At the r2SCAN level, RbAu4Sn2 (space group I422) shows a formation enthalpy of -0.1 eV per atom.

At the r2SCAN+rVV10 level, monoclinic BaReO3Cl3 (space group Cc, No. 9) shows a crystallographic density D_x of 4.43 g/cm3, a formation energy with respect to competing phases of 36 meV per atom and a cohesive energy of the solid of 4.87 eV per atom.

According to r2SCAN+rVV10, Tl2PdSe2 (space group Pbam) has a crystallographic density D_x of 8.82 g/cm3, a formation energy with respect to competing phases of -4 meV per atom and a cohesive energy of the solid of 3.34 eV per atom.

According to PBEsol against the same mixture, tetragonal CsBrO4 (space group I41/amd, No. 141) (compare: mixture) has a formation energy with respect to competing phases (PBEsol) of 134 meV per atom.

At the r2SCAN0 level, trigonal MgSiF6 (space group P312, No. 149) shows a calculated minimum direct energy gap of 12.19 eV, a crystallographic density D_x of 3.44 g/cm3 and a formation energy with respect to competing phases of 36 meV per atom.

According to HSE06, KBaTaS4 (space group I-4) has a calculated minimum direct energy gap of 3.13 eV.

At the r2SCAN level, triclinic Pd4BiSb12 (space group P1, No. 1) shows a crystallographic density D_x of 8.02 g/cm3, a formation energy with respect to competing phases of 85 meV per atom, a cohesive energy of the solid of 3.06 eV per atom and a Fermi-level density of states of 0.39 per eV per atom.

According to HSE06, orthorhombic BaBiO2Cl (space group Cmcm, No. 63) has a calculated minimum direct energy gap of 4.36 eV. Measurements on BaBiO2Cl (Cmcm) find a band gap of 3.71 eV (powder, UV-vis diffuse reflectance).

At the r2SCAN+rVV10 level, tetragonal Cs2WBr6 (space group P4/mmm, No. 123) shows a crystallographic density D_x of 5.20 g/cm3, a formation energy with respect to competing phases of 153 meV per atom, a cohesive energy of the solid of 3.26 eV per atom and a Fermi-level density of states of 0.27 per eV per atom.

According to HSE06, rhombohedral NaSbSe2 (space group R-3m, No. 166) has a calculated minimum direct energy gap of 1.41 eV. Experiment gives NaSbSe2 (Fm-3m) a band gap of 1.3 eV (298 K, approximate).

At the r2SCAN level, monoclinic Ca2I2O7 (space group C2/m, No. 12) shows a formation enthalpy of -1.5 eV per atom.

According to r2SCANh, trigonal CaZn2P2 (space group P-3m1, No. 164) has an atomic volume of 19 Å3/atom. In the lab, it shows a volume of 19.31 Å³/atom (diffraction).

At the HSE06 level, monoclinic Pt3BrCl5 (space group P21, No. 4) shows a calculated energy gap of 2.2 eV.

At the PBE level, cubic ScCo3B (space group Pm-3m, No. 221) shows an atomic volume of 11 Å3/atom.

According to r2SCAN, monoclinic Cs4Ni3PtO8 (space group Cm, No. 8) has a formation enthalpy of -1.3 eV per atom.

According to r2SCAN, tetragonal TlMoO3 (space group P4mm, No. 99) has a net spin moment of 0.0 μB/atom.